First-principles data

| crystal | symmetry | case | method | remark | result | experiment |
|---|---|---|---|---|---|---|
| Ba2TaSnO6 | P4/mmm | +3% biaxial strain in the (001) plane | DFT-PBEsol | doubtful | density of states within about 0.4 eV of the Fermi level 0.174 states/eV per atom; energy relative to the unstrained cell 25.23 meV/atom | - |
| Cu3VSe2S2 | Cmm2 | +1.2% biaxial strain in the (010) plane | DFT-PBE | - | volume 21.6 Å³ per atom | - |
| cubic Sr2HfPbO6 | No. 225 | - | MACE-MPA-0+D3(BJ) (machine-learned potential) | - | bulk modulus 147 GPa | - |
| MnCr2O4 | I41md | - | PET-OMat-S (machine-learned potential) | doubtful; without LO-TO splitting | highest zone-center phonon frequency 641 cm⁻¹ | - |
| NbWReS6 | - | two-dimensional (2D) nanosheet, +1.2% in-plane biaxial strain | DFT (LDA) | - | calculated band gap 0.97 eV | - |
| CoPdPt | I4mm | - | LAK | - | density of states within about 0.2 eV of the Fermi level 0.584 states/eV per atom; mean Fermi velocity 5.591 10⁵ m/s; spin polarisation near the Fermi level -51.51 %; largest spin moment on one atom 2.280 μB | - |
| rhombohedral Al5P3As2 | No. 160 | - | PET-OMat-S (machine-learned potential) | - | lowest optical phonon at the zone centre (negative if imaginary) 55.66 cm⁻¹ | - |
| tetragonal In2TeSe | No. 123 | external pressure of 1.5 GPa | DFT (LDA) | - | volume 24.1 Å³ per atom | - |
| zinc-blende GaP | F-43m | - | DFT-PBEsol | without LO-TO splitting | highest zone-center phonon frequency 357 cm⁻¹ | highest zone-centre phonon = 364.2 cm⁻¹ (far-infrared ellipsometry) |
| tetragonal SrLaFe2O6 | No. 123 | ferromagnetically ordered | DFT (r2SCAN) | - | density of states within about 0.2 eV of the Fermi level 0.186 states/eV per atom; spin polarisation near the Fermi level 1.85 %; largest spin moment on one atom 3.522 μB | - |
| tetragonal nickel monoxide | No. 129 | - | vdW-DF2 | - | density of states within about 0.4 eV of the Fermi level 1.031 states/eV per atom; highest zone-centre vibration of the computed cell 558.9 cm⁻¹ | - |
| orthorhombic MoSi2C3 | No. 44 | under uniaxial strain of -2.25% in the [100] direction, other dimensions fixed | DFT-PBE | - | mean distance to the nearest neighbour 1.900 Å; shortest distance from Si to its first shell of neighbours 1.868 Å; longest distance from Si to its first shell of neighbours 1.892 Å | - |
| rhombohedral Ge3Si3N8 | No. 166 | -1.2% uniaxial deformation along [0001] | PBE+D3(BJ) | - | calculated band gap 2.70 eV | - |
| tetragonal WMoO6 | No. 103 | +0.75% uniaxial deformation along [001] | SevenNet-0 (machine-learned potential) | - | energy relative to the unstrained cell 0.342 meV/atom; uniaxial stress, positive in tension 0.993 GPa | - |
| PbFCl-type SrFBr | - | sheared by +5.4% between the [001] and [110] axes | PBE+D3+SOC | - | mean electron effective mass 0.52 electron masses | - |
| cubic YGa3 | No. 221 | - | rSCAN | - | density of states within about 0.2 eV of the Fermi level 0.416 states/eV per atom | - |